Computed values

vdW-DF3-opt1 gives CuNiP (space group P4/nmm) a density of states within about 0.2 eV of the Fermi level of 0.634 states/eV per atom.

r2SCAN+D3(BJ) predicts that YTiIr2 (space group P4/mmm) has a density of states within about 0.2 eV of the Fermi level of 0.746 states/eV per atom, a mean Fermi velocity of 3.341 10⁵ m/s, a Drude plasma energy (mean over directions) of 4.525 eV, a Drude plasma energy (in the basal plane) of 4.321 eV, a Drude plasma energy (along c) of 4.907 eV and a resistivity times mean free path, ρλ (mean over directions) of 11.42 10⁻¹⁶ Ω m².

PBEsol predicts that Si4GeSn3 (space group Cmm2) has a density of states within about 0.2 eV of the Fermi level of 0.044 states/eV per atom, a shear modulus (Hill average) of 38.10 GPa, a Young's modulus (Hill average) of 95.59 GPa, a Poisson's ratio (Hill average) of 0.255, a Vickers hardness (empirical estimate) of 5.753 GPa and a longitudinal speed of sound in a polycrystal of 5.105 km/s.

PBEsol gives TaPtCu (space group P-6m2) a density of states within about 0.2 eV of the Fermi level of 0.567 states/eV per atom, a mean Fermi velocity of 5.553 10⁵ m/s, a shear modulus (Hill average) of 86.72 GPa, a Young's modulus (Hill average) of 232.7 GPa, an elastic constant C11 of 404.3 GPa and an elastic constant C12 of 225.6 GPa.

optB88-vdW+SOC predicts that Mn2P (space group P4/nmm) (on the lattice of Mn2As) has a density of states within about 0.2 eV of the Fermi level of 1.039 states/eV per atom, a largest spin moment on one atom of 3.478 μB and a largest orbital moment on one atom, in size of 0.021 μB. Measurements on Mn2P (P-62m) find an ordered moment of 0.84 μB (for Mn, the largest, on two thirds of the pyramidal Mn, by neutron diffraction, on a polycrystal).

SOGGA gives ZrNiCuSi2 (space group I-4m2) (+2.4% uniaxial strain along [100]) a density of states within about 0.2 eV of the Fermi level of 0.274 states/eV per atom, an energy relative to the unstrained cell of 4.597 meV/atom and a uniaxial stress, positive in tension of 4.728 GPa.

r2SCAN predicts that TiSTe (space group C2/m) has a density of states within about 0.2 eV of the Fermi level of 0.271 states/eV per atom.

LDA gives InPtAl5 (space group P4/mmm) a density of states within about 0.2 eV of the Fermi level of 0.400 states/eV per atom.

HSEsol predicts that Pd5Pt (space group P4/mmm) (remark: doubtful: it relaxed to a cell whose proportions differ from the given one's by over 8%) has a density of states within about 0.2 eV of the Fermi level of 1.139 states/eV per atom.

HSE06 predicts that V3C2N (space group Immm) (+1.5% biaxial strain in the (001) plane, other dimensions held) has a density of states within about 0.2 eV of the Fermi level of 0.436 states/eV per atom.

TASK gives B2Al3P3Sb2 (space group R3m) a density of states within about 0.2 eV of the Fermi level of 0.060 states/eV per atom.

WC gives YNi3Cu2 (space group P6/mmm) (+1.5% biaxial strain in the (0001) plane) a density of states within about 0.2 eV of the Fermi level of 0.717 states/eV per atom, an energy relative to the unstrained cell of 4.458 meV/atom and a mean in-plane stress, positive in tension of 3.969 GPa.